{"formula": "tetragonal Hg₃ZnTe₄", "sg": "P4̄m2, no. 115", "xc": "r²SCAN", "cell volume per atom [Å3/atom]": 33.6}
{"formula": "tetragonal AgZn₂OH₃", "sg": "P4/mmm, no. 123", "xc": "MACE-MPA-0 (machine-learned potential)", "GH [GPa]": 17.77, "Hill Young's modulus EH [GPa]": 49.46, "elastic constant C11 [GPa]": 162.5, "elastic constant C12 [GPa]": 92.74, "elastic constant C13 [GPa]": 39.60, "elastic constant C33 [GPa]": 81.81}
{"formula": "Al", "sg": "Fm-3m", "lab value": "volume 16.41 Å³/atom (diffraction)", "xc": "r²SCAN", "cell volume per atom [Å3/atom]": 15.9}
{"formula": "rhombohedral CaY₂CrO₆", "sg": "R3̄, no. 148", "xc": "GGA-PBE", "net magnetic moment μ [Bohr magnetons per atom]": 0.20}
{"formula": "rhombohedral Ge₂InSbSe₅", "sg": "R3m, no. 160", "xc": "rev-vdW-DF2", "cell volume per atom [Å3/atom]": 25.3}
{"formula": "monoclinic GaScSi₂O₇", "sg": "C2, no. 5", "xc": "GGA-PBEsol", "density ρ [g cm⁻³]": 3.923, "average nearest-neighbor distance ⟨dNN⟩ [angstrom]": 1.706, "length of lattice vector a [angstrom]": 6.331, "lattice parameter b [angstrom]": 8.307, "c-axis length [angstrom]": 4.654, "conventional-cell β [°]": 102.0}
{"formula": "Hf2ZrNbO8", "sg": "Pmm2", "case": "+1% biaxial strain in the (001) plane", "xc": "GGA-PBE", "cell volume per atom [Å3/atom]": 11.4}
{"formula": "GaTe (gallium monotelluride)", "case": "2D form", "xc": "PBEsol+D3(BJ)", "conduction band minimum below the vacuum level [eV]": 3.80}
{"formula": "monoclinic Zr₃Ti₂N₅", "sg": "C2/m, no. 12", "case": "ε_biax = -4.5% in the (100) plane", "xc": "GGA-PBE", "first-shell Zr bond distance (max.) [angstrom]": 2.310, "strain component in the direction normal to (100) [%]": 2.886}
{"formula": "rhombohedral Cd₂SnGeO₆", "sg": "R3, no. 146", "xc": "GGA-PBE", "effective mass of electrons [m₀]": 0.19}
{"formula": "BiNiO3", "sg": "R3c", "case": "no spin", "xc": "DFT-LDA", "energy with respect to the ferromagnetically initialized state [meV per Ni atom]": 3.30}
{"formula": "cubic Rb₄Ca₃CdCl₁₂", "sg": "Im3̄m, no. 229", "case": "-0.75% [001] uniaxial strain", "xc": "HSE06@PBE", "calculated E_gap [eV]": 6.19}
{"formula": "trigonal Mo₂S₃Se", "sg": "P3̄m1, no. 164", "lab value": "Mo2S3Se (alloy, P63/mmc): optical gap 1.79 eV (1 layer, photoluminescence)", "xc": "HSE06@PBE", "calculated E_gap [eV]": 0.90}
{"formula": "monoclinic HfMo₂TiO₈", "sg": "Pm, no. 6", "case": "at 8 GPa", "xc": "MACE-MPA-0 (machine-learned potential)", "remark": "doubtful: it relaxed to a cell whose proportions differ from the given one's by over 8%", "cell volume per atom [Å3/atom]": 11.6}
{"formula": "BaSrZrSnO6", "sg": "F-43m", "xc": "PBE0@PBE", "calculated E_gap [eV]": 6.81}
{"formula": "KBiS2", "sg": "R-3m", "lab value": "volume 27.18 Å³/atom (293 K, diffraction)", "xc": "r²SCAN", "cell volume per atom [Å3/atom]": 27.3}
{"formula": "monoclinic Au₃Ag₂Sn", "sg": "C2/m, no. 12", "xc": "r²SCAN", "cell volume per atom [Å3/atom]": 18.5}
{"formula": "orthorhombic Lu₂SiGe", "sg": "Pmn2₁, no. 31", "xc": "PBEsol+D3(BJ)", "remark": "doubtful: it includes the strain energy of another functional's geometry", "enthalpy of formation [eV/atom]": -0.93}
{"formula": "antifluorite dirubidium sulfide", "xc": "CHGNet 0.3.0 (machine-learned potential)", "bulk modulus B0 [GPa]": 14}
{"formula": "tetragonal B₂PN", "sg": "P4̄m2, no. 115", "case": "ε_biax = -2.4% in the (001) plane", "xc": "GGA-PBE", "hole effective mass mh* harmonically averaged over directions [m₀]": 0.248, "strain energy per atom [meV per atom]": 16.41, "average of the two in-plane principal stresses (tension taken as positive) [GPa]": -12.72}
{"formula": "La2FeAlO6", "sg": "P4/mmm", "case": "at 8 GPa", "xc": "GGA-PBE", "N(E) within ~0.2 eV of EF [states/eV per atom]": 0.244, "spin polarization P close to the Fermi level [%]": -57.32}
{"formula": "rhombohedral Ti₃Mo₃Co₇", "sg": "R3m, no. 160", "case": "ε_biax = -0.75% in the (112̄0) plane", "xc": "GGA-PBEsol", "cell volume per atom [Å3/atom]": 12.2}
{"formula": "monoclinic Mo₄S₃Te₅", "sg": "Pm, no. 6", "case": "ε_biax = -1.5% in the (001) plane", "xc": "PBE+D3(BJ)", "first-shell Mo bond distance (max.) [angstrom]": 2.720, "strain component in the direction normal to (001) [%]": 0.723}
{"formula": "Zn2SnGeO6", "sg": "R3", "case": "-3% biaxial strain in the (0001) plane", "xc": "rigid-ion Morse (force field)", "strain energy per atom [meV per atom]": 24.32, "average of the two in-plane principal stresses (tension taken as positive) [GPa]": -13.18}
{"formula": "hexagonal ZrTiN₂", "sg": "P6̄m2, no. 187", "case": "initially P6̄m2", "xc": "GGA-PBEsol", "N(E) within ~0.2 eV of EF [states/eV per atom]": 0.279}
{"formula": "monoclinic MgCdZn₂O₄", "sg": "Pm, no. 6", "xc": "GGA-PBE", "cell volume per atom [Å3/atom]": 13.5}
{"formula": "InC", "sg": "Fm-3m", "case": "on the lattice of InN", "xc": "GGA-PBEsol", "elastic constant C44 [GPa]": 60.37, "νH": 0.327, "longitudinal acoustic velocity (polycrystalline average) [km s⁻¹]": 6.036, "polycrystalline transverse sound velocity [km s⁻¹]": 3.058, "Debye characteristic temperature from elastic data [K]": 439.8}
{"formula": "Bi2Te3", "case": "sheet", "xc": "PET-OMat-S+D3(BJ) (machine-learned potential)", "lowest zone-center optical phonon frequency (negative if imaginary) [cm^-1]": 36.49}
{"formula": "orthorhombic HfSnSe₄", "sg": "Imma, no. 74", "xc": "r²SCAN", "density ρ [g cm⁻³]": 6.319, "average nearest-neighbor distance ⟨dNN⟩ [angstrom]": 2.689, "length of lattice vector a [angstrom]": 7.584, "lattice parameter b [angstrom]": 7.716, "c-axis length [angstrom]": 11.01, "average distance from the Se site to its 3 nearest neighbors [angstrom]": 2.709}
{"formula": "rhombohedral SnGeTe₂", "sg": "R3̄m, no. 166", "xc": "r²SCAN", "length of lattice vector a [angstrom]": 4.358, "c-axis length [angstrom]": 21.43, "density ρ [g cm⁻³]": 6.309, "average nearest-neighbor distance ⟨dNN⟩ [angstrom]": 3.052, "minimum distance from Ge to its nearest neighbors [angstrom]": 3.016, "first-shell Ge bond distance (max.) [angstrom]": 3.016}
{"formula": "orthorhombic NbNBr", "sg": "Pmn2₁, no. 31", "xc": "rev-vdW-DF2", "N(E) within ~0.2 eV of EF [states/eV per atom]": 0.471}
{"formula": "tetragonal germanium oxide", "case": "at 5 GPa", "lab value": "GeO2 (P42/mnm) at ambient pressure: bulk modulus 259 GPa (single crystal, ultrasonics)", "xc": "rigid-ion Morse (force field)", "bulk modulus B0 [GPa]": 306}